Simulation summary

V3WSe8 [Cm] / r2SCAN+U+rVV10 and PBEsol+U / static dielectric constant: 24.0
CaYAuTe3 [P21/m] / r2SCAN and r2SCAN+rVV10 / static dielectric constant: 19.3
TaSeO5 [P1] / r²SCAN / static dielectric constant: 14.4
roquesite (copper indium sulfide) / r²SCAN / static dielectric constant: 12.1 [observed: static permittivity 10.2 (4.2 K, exciton series in photoluminescence)]
stillwellite-type strontium borophosphate / r²SCAN / static dielectric constant: 8.1
CaCrO(AsO4) [C2/c] / r2SCAN+U and HSE06 / static dielectric constant: 10.6
Cs2RuCl6 (cesium hexachlororuthenate(IV)) [Fm-3m] / r2SCAN+rVV10 and HSE06 / static dielectric constant: 5.1
alpha-SrCN2 [Pnma] / r²SCAN / static dielectric constant: 7.4
WMo2Te2Se4 [P3m1] / r2SCAN and r2SCAN+rVV10 / static dielectric constant: 13.7
PbIBr (lead bromide iodide) [Pnma] / r2SCAN and r2SCAN+rVV10 / static dielectric constant: 38.3
wurtzite aluminum nitride [P63mc] / r²SCAN / static dielectric constant: 8.2 [observed: static permittivity 8.8 (at 10 GHz)]
YAlGeO5 [Pbam] / r²SCAN / static dielectric constant: 11.4
Mg2MnN3 [Cmc21] / r2SCAN and HSE06 / static dielectric constant: 13.0
K2Ba3Cu2Sb2S10 [C2/m] / r2SCAN and r2SCAN+rVV10 / static dielectric constant: 13.0
K3Si(NO3)F6 [P63/mmc] / r²SCAN / static dielectric constant: 5.8
Ca5Si2N6 [C2/c] / r²SCAN / static dielectric constant: 21.3
CsHg2Br5 [P21/m] / r2SCAN and r2SCAN+rVV10 / static dielectric constant: 15.4
CaNb2O3(PO4)2 [C2/c] / r²SCAN / static dielectric constant: 21.5
K2Li(NH2)3 [P42/m] / r²SCAN / static dielectric constant: 10.9
BaScS2F [P4/mmm] / r²SCAN / static dielectric constant: 23.0
Bi12SnO20 [I23] / r²SCAN / static dielectric constant: 39.4
AgFeF5 [C2/c] / r2SCAN+U and HSE06 / static dielectric constant: 7.3
Al2BiP [I-42d] / r2SCAN and r2SCAN+rVV10 / static dielectric constant: 12.7
Y2CF2 [P-3m1] / r²SCAN / static dielectric constant: 25.2